Calculated properties

With optB88-vdW, we obtain for C22H25Br2NO2S2Sn (space group P-1) (remark: doubtful: it includes the strain energy of another functional's geometry) a formation energy of -0.1 eV/atom. With rigid-ion Morse (force field), we obtain for calcium zirconate (CaZrO3) (space group P4/mbm) (remark: without LO-TO splitting) a highest zone-center phonon of 927 cm-1. Calculations on ordered SnS0.2Te0.8 (space group Imm2) (+3% biaxial strain parallel to (100)) with DFT-HSE06 yield a calculated band gap of 0.3 eV. With DFT-r2SCAN, we obtain for aluminum monoxide (AlO) (space group P4_12_12) (lattice parameters set to GaO values) a mean distance to the nearest neighbour of 1.804 Å and a mean distance from the Al site to its 3 nearest neighbours of 1.838 Å. With DFT-PBEsol, we obtain for Co2GaSnZn2 (space group Amm2) a formation energy of -0.2 eV/atom. Calculations on Rn (space group Fm-3m) (initial space group R-3m) with DD-r2SCANH yield a calculated smallest direct gap of 8.282 eV. With SevenNet-0 (machine-learned potential), we obtain for Cd3CeLaPb3 (space group P-4m2) a volume of 28 Å³/atom. Calculations on C6H9N3S2 (space group P2_1) (+2.4% (001) biaxial strain, out-of-plane dimension fixed) with r2SCAN+D3(BJ) yield an energy relative to the unstrained cell of 0.574 meV/atom and a mean in-plane stress, positive in tension of 0.338 GPa. With DFT-PBEsol, we obtain for Cs2ThCl6 (space group Fm-3m) a volume of 34 Å³/atom. As measured, Cs2ThCl6 (P-3m1) has a volume of 33.68 Å³/atom (diffraction). Calculations on HgPbS3SeZn2 (space group Cm) with DFT-PBEsol yield a formation energy of -0.5 eV/atom. With PET-OMat-S (machine-learned potential), we obtain for Pb2ZnSeTe2 (space group I4/mmm) a bulk modulus of 23 GPa. With r2SCAN+rVV10, we obtain for S2Se4SnZr2 (space group P3m1) a formation energy of -1.3 eV/atom. Calculations on Co3Pd2Pt3 (space group P3m1) with EAM (force field) yield a bulk modulus of 220 GPa. Calculations on delta-Al3Pd2 with AM05 yield a formation energy of -0.7 eV/atom. With r2SCAN+D3(BJ), we obtain for Mo2S2Se4W (space group Cm) (-2.4% biaxial strain parallel to (001)) a volume of 19 Å³/atom. With DFT-HSE06, we obtain for Al2NP (space group R3m) (at 6 GPa) a calculated band gap of 0.3 eV. With DFT (LDA), we obtain for fluorite-type LaH2 (space group Fm-3m) a volume of 14 Å³/atom. When LaH2 (Fm-3m) is measured, the volume is 15.00 Å³/atom (diffraction). Calculations on Ag2GeNiSe4 (space group I-4) (FM ordering) with DFT (LDA) (remark: doubtful: it includes the strain energy of another functional's geometry) yield a formation energy of -0.1 eV/atom. Calculations on α-germanium telluride (space group R3m) (shear strain of +4.5% between the [1-100] and [11-20] directions) with DFT-HSE06 yield a mean distance to the nearest neighbour of 2.791 Å, a shortest distance from Ge to its first shell of neighbours of 2.791 Å and a longest distance from Ge to its first shell of neighbours of 3.299 Å. Calculations on C2N2NbZr3 (space group R-3m) with PET-MAD-S 1.6 (machine-learned potential) (remark: without LO-TO splitting) yield a highest zone-center phonon of 602 cm-1. With DFT-r2SCAN, we obtain for CrIr2Zn (space group P4/mmm) an elastic Debye temperature of 402.6 K. With DFT-PBEsol, we obtain for AuPd9Sn2 (space group P4/mmm) a bulk modulus of 184 GPa. With DFT-r2SCAN, we obtain for cubic titanium trialuminide (-1.5% biaxial strain parallel to (001)) a reflectance at 589 nm of 48.56 %, a refractive index at 589 nm of 3.373, an extinction coefficient at 589 nm of 2.666, a refractive index at 193 nm of 1.291 and an extinction coefficient at 193 nm of 3.348. Calculations on Rh6Al5Ga3 (space group Pm) with DFT-r2SCAN yield a volume of 15 Å³/atom. Calculations on Ir4P3Sr (space group P4/mmm) with HSEsol yield a calculated band gap of 0.0 eV. With DFT-PBEsol, we obtain for GaRhZr (space group Pnma) a lowest optical phonon at the zone centre (negative if imaginary) of 73.53 cm⁻¹. Calculations on Pd2Si2Sr (space group P4/nmm) (shear strain of +2.25% between the [001] and [110] directions) with PET-OMat-S (machine-learned potential) yield an energy relative to the unstrained cell of 1.332 meV/atom and a shear stress of 1.010 GPa. Calculations on C2Sc3Y3 (space group C2) with DFT-PBEsol yield a formation energy of -0.2 eV/atom. Calculations on HfNb2AlC2 (space group P63/mmc) with PET-OMAD-S (machine-learned potential) yield a bulk modulus of 175 GPa. Calculations on MnFeCoNi5 (space group Amm2) with DFT-PBEsol yield a lowest optical phonon at the zone centre (negative if imaginary) of 157.7 cm⁻¹. Calculations on InSiTe3 (space group C2/m) with DFT (LDA) (remark: doubtful: it includes the strain energy of another functional's geometry) yield a formation energy of -0.2 eV/atom. With SCAN, we obtain for AlCo3 (space group Pm-3m) (+3% (001) biaxial strain, out-of-plane dimension fixed) a density of states within about 0.2 eV of the Fermi level of 0.414 states/eV per atom, a mean Fermi velocity of 3.578 10⁵ m/s, a spin polarisation near the Fermi level of -8.62 %, a largest spin moment on one atom of 1.574 μB, an energy relative to the unstrained cell of 23.09 meV/atom and a mean in-plane stress, positive in tension of 10.26 GPa.